{"formula": "CdMg3O8Zn4", "sg": "No. 6", "xc": "MACE-MPA-0+D3(BJ) (machine-learned potential)", "bulk elastic modulus [GPa]": 124}
{"formula": "ordered W0.5Mo0.5O3", "sg": "No. 99", "case": "uniaxial strain ε = +1.6% along [100]", "xc": "BLYP", "strain energy [meV/atom]": 2.254, "uniaxial stress σ (positive in tension) [GPa]": 3.151}
{"formula": "ordered HfS0.5Se1.5", "sg": "No. 164", "case": "ordered P-3m1 structure with 12% unlike-atom pairs", "xc": "PET-OMat-S+D3(BJ) (machine-learned potential)", "energy relative to the ordered P3m1 structure [meV/atom]": -0.402}
{"formula": "AsB2N", "sg": "No. 6", "case": "+1.5% shear deformation between [001] and [010]", "xc": "GFN1-xTB (tight binding)", "electronic density of states near the Fermi level (within about 0.4 eV) [states/eV per atom]": 0.181, "strain energy [meV/atom]": 0.882, "shear stress [GPa]": 1.896}
{"formula": "CuSn4", "sg": "Ccce", "case": "+1% biaxial strain in the (001) plane", "xc": "RPBE", "remark": "doubtful", "electronic density of states near the Fermi level (within about 0.2 eV) [states/eV per atom]": 0.452}
{"formula": "FeGe2Ni", "sg": "No. 26", "case": "under biaxial strain of -2.25% in the (001) plane, other dimensions fixed", "xc": "PBEsol", "calculated energy gap [eV]": 0.00}
{"formula": "CaCu2O4Sr", "sg": "No. 123", "case": "-0.5% (001) biaxial strain", "xc": "PBE", "electronic density of states near the Fermi level (within about 0.2 eV) [states/eV per atom]": 0.183, "strain energy [meV/atom]": 0.720, "⟨σ∥⟩ (tension positive) [GPa]": -1.869}
{"formula": "Ba2HfO6Zr", "sg": "No. 123", "case": "at the lattice parameters of Ba2ZrTiO6", "xc": "PBE", "remark": "doubtful", "orientationally averaged effective hole mass (harmonic average) [m0]": 1.098}
{"formula": "TaNb2VO10", "sg": "Pm", "case": "+1.5% uniaxial strain along [100], other dimensions held", "xc": "r2SCAN+D3(BJ)", "remark": "doubtful", "orientationally averaged effective hole mass (harmonic average) [m0]": 2.023}
{"formula": "Cu2InAlS4", "sg": "I-4", "case": "+2% biaxial strain in the (001) plane", "xc": "PBE+D3(BJ)", "calculated energy gap [eV]": 0.97}
{"formula": "Nb2O5", "sg": "No. 10", "xc": "PBEsol", "energy relative to the Cmmm phase [meV/atom]": -0.32}
{"formula": "HfO6Pb2Sn", "sg": "No. 99", "xc": "r2SCAN+rVV10", "calculated Eg (direct) [eV]": 2.921}
{"formula": "Ag2TaSbO6", "sg": "R-3", "case": "+3.6% shear strain between [1-100] and [0001]", "xc": "PBE", "remark": "doubtful", "orientationally averaged effective hole mass (harmonic average) [m0]": 2.872}
{"formula": "GaO5Sr2V", "sg": "No. 46", "xc": "PBE+U", "length of lattice vector a [Å]": 15.49, "length of lattice vector b [Å]": 5.813, "c [Å]": 5.598}
{"formula": "Cs2N2SeZn3", "sg": "No. 191", "case": "1.5 GPa", "xc": "LDA", "volume per atom [A^3/atom]": 26.1}
{"formula": "Ge2O6Sn", "sg": "No. 5", "xc": "PBE0@PBE", "calculated energy gap [eV]": 5.07}
{"formula": "PdSn4", "sg": "No. 68", "xc": "r2SCAN", "length of lattice vector a [Å]": 6.466, "length of lattice vector b [Å]": 11.61, "c [Å]": 6.447, "density [g/cm³]": 7.979, "average nearest-neighbour interatomic distance [Å]": 2.805, "lab value": "a = 6.442, b = 11.445, c = 6.389 Å (on the paper's own axes)"}
{"formula": "Bi2GeS7Sb2", "sg": "No. 156", "xc": "LDA", "electron band mass [m0]": 0.21}
{"formula": "B2C2Cd3Pb3", "sg": "No. 187", "case": "8 GPa", "xc": "revPBE", "electronic density of states near the Fermi level (within about 0.2 eV) [states/eV per atom]": 0.349}
{"formula": "Te2W", "case": "2D slab, under an in-plane biaxial strain of -1.5%", "xc": "PBE+SOC", "electron affinity [eV]": 3.50}
{"formula": "HgPbSe2", "sg": "No. 156", "xc": "PBE", "volume per atom [A^3/atom]": 35.4}
{"formula": "ZrTiBr3Cl3", "sg": "P31m", "xc": "vdW-DF-C09", "total magnetic moment per atom [μB/atom]": 0.04}
{"formula": "Fe6Ge6Zr", "sg": "No. 191", "xc": "PBEsol", "total magnetic moment per atom [μB/atom]": 0.84}
{"formula": "ordered Hf0.5Ti0.5B", "sg": "No. 11", "xc": "PBE", "minimum first-shell distance around B [Å]": 1.852, "maximum first-shell bond length around boron [Å]": 1.856}
{"formula": "Al2Ga2GeO8", "sg": "No. 12", "xc": "r2SCAN", "density [g/cm³]": 4.809, "average nearest-neighbour interatomic distance [Å]": 1.803, "length of lattice vector a [Å]": 12.06, "length of lattice vector b [Å]": 2.965, "c [Å]": 9.265, "conventional unit-cell parameter β [°]": 124.8}
{"formula": "KCoO2", "sg": "Cmme", "case": "-1% biaxial strain in the (110) plane", "xc": "PET-OMat-S (machine-learned potential)", "volume per atom [A^3/atom]": 14.6, "lab value": "unstrained KCoO2 (P4/nmm): volume 14.36 Å³/atom (diffraction)"}
{"formula": "K3P", "sg": "No. 194", "case": "at the lattice parameters of K3As", "xc": "PET-OMAD-S (machine-learned potential)", "GH [GPa]": 4.29, "Hill Young's modulus EH [GPa]": 11.34, "elastic stiffness constant C11 [GPa]": 16.40, "elastic stiffness constant C12 [GPa]": 11.39, "elastic stiffness constant C13 [GPa]": 3.64, "elastic stiffness constant C33 [GPa]": 26.02}
{"formula": "GeSc2SeTe3", "sg": "No. 44", "case": "-1.5% (100) biaxial strain", "xc": "PBEsol", "volume per atom [A^3/atom]": 26.1}
{"formula": "LaZn", "sg": "Pm-3m", "xc": "PBE", "elastic stiffness constant C44 [GPa]": 39.74, "isotropic Poisson ratio (VRH)": 0.265, "vL (polycrystal) [km/s]": 3.611, "polycrystalline shear wave velocity [km/s]": 2.042, "Debye temperature ΘD from the average sound velocity [K]": 226.7}
{"formula": "AuHO2", "case": "sheet", "xc": "PET-OMAD-S (machine-learned potential)", "remark": "without LO-TO splitting", "highest phonon wavenumber at q = 0 (without LO–TO splitting) [cm-1]": 1408}
{"formula": "F7GeTl3", "sg": "No. 127", "case": "under biaxial strain of +1.6% in the (001) plane, other dimensions fixed", "xc": "r2SCAN", "average nearest-neighbour interatomic distance [Å]": 2.188, "minimum first-shell distance around Ge [Å]": 1.812, "maximum first-shell bond length around germanium [Å]": 1.813}
{"formula": "O9Pb3SnZr2", "sg": "No. 65", "case": "12 GPa", "xc": "r2SCAN", "volume per atom [A^3/atom]": 13.3}